Simulation summary

According to r2SCAN, GaVZn2 (P4/mmm) has a theoretical band gap Eg of 0.00 eV. According to r2SCAN, the (11-20) surface of HgCdO2 (R-3m) has an E_surf of 0.57 J m-2. At the DD-RSH-CAM with spin-orbit coupling level, GeSiB5 (C2) shows a theoretical DD-RSH-CAM Eg(min. direct) − Eg(fundamental) of 0.67 eV. According to r2SCAN, cubic SbTi3 has a maximum local moment m_max of 0.59 μ_B, a μ_0M_s of 0.42 T, an absolute value of the spin polarization at EF of 3 % and a lowest energy among non-FM spin configurations, referenced to FM of 14 meV per magnetic atom. According to PBEsol ΔSCF, scaled to measurement, CaGd2Mg2O12Si3 (I4_1/acd) has a predicted lowest Ce³⁺ 4f → 5d excitation energy of 2.42 eV. According to HSE06, MoNb2O8 (P1) has a theoretical minimum vertical gap between the valence and conduction bands of 3.98 eV, a theoretical band-gap energy (incl. SOC) of 3.47 eV, a density ρ of 4.43 g cm⁻³ and an energy above the convex hull of competing phases of 10 meV/atom. At the r2SCAN level, LiTa3N4 (P-3m1) shows a bulk modulus B0 of 207 GPa. At the r2SCAN level, Be3WN4 (Pmn21) shows a shear modulus G of 116 GPa and an E-modulus of 290 GPa. At the r2SCAN+U level, BaNi3O7 (R-3) shows a net magnetic moment μ of 0.00 μB per atom. According to r2SCAN, Al4C4Hf (P3m1) has a density ρ of 5.26 g cm⁻³, an energy above the convex hull of competing phases of 96 meV/atom, a cohesive energy per atom of 6.01 eV atom⁻¹ and a D(EF) of 0.20 per eV per atom. At the r2SCAN level, HK2S4SbZn (P-1) shows a density ρ of 2.94 g cm⁻³, an energy above the convex hull of competing phases of -9 meV/atom and a cohesive energy per atom of 3.13 eV atom⁻¹. According to r2SCAN, GeNa2Pd3Pt3Si3 (Cm) has a ΔEf of -0.65 eV atom⁻¹. At the r2SCAN+D4 level, the (10-19) surface of GaSiTe (P63mc) (remark: perhaps lowered by a distortion) shows an E_surf of 0.73 J m-2. According to r2SCAN, Ga2Ge2O7 (P21/c) has an atomic volume of 11.9 Å³ per atom. According to HSE06, CeO8V2Zn (C2/m) has a ΔEf of -2.51 eV atom⁻¹. According to r2SCAN+rVV10, a neutral Pb vacancy in Pb6Y2HfSn2Te13 (P-1) (Pb-rich) has a defect formation energy of 1.58 eV. According to r2SCAN+rVV10, CuHg6Mg8MoTe16 (Cm) has a ΔEf of -0.51 eV atom⁻¹. According to r2SCANh, CuGa14N16Ta (Pmm2) has a theoretical band-gap energy (incl. SOC) of 1.15 eV, a density ρ of 6.53 g cm⁻³ and an energy above the convex hull of competing phases of 88 meV/atom. According to HSE06+D3, Cu2InAlTe4 (I-42m) has an atomic volume of 27.6 Å³ per atom. According to r2SCAN, Al2NZr3 (P4_132) (remark: the magnetic order is undecided) has a maximum local moment m_max of 0.07 μ_B, a μ_0M_s of 0.06 T and an absolute value of the spin polarization at EF of 30 %. According to r2SCAN, a (101)-oriented Cl4Cs2I2Pd surface (I4/mmm) (remark: may be polar) has an E_surf of 0.20 J m-2. At the HSE06 level, As2Se2Te (C2/m) shows a theoretical minimum vertical gap between the valence and conduction bands of 1.13 eV. At the r2SCAN+rVV10 level, AsCa3CuSe2 (P6_3/mmc) shows a net magnetic moment μ of 0.00 μB per atom. According to the study of doping limits (r2SCAN+rVV10, against HSE06's band edges), KLa2SbTe2 (P-3m1) has a p-type dopability limit above the valence band edge of 0.37 eV and an n-type Fermi-level limit below EC of -0.55 eV.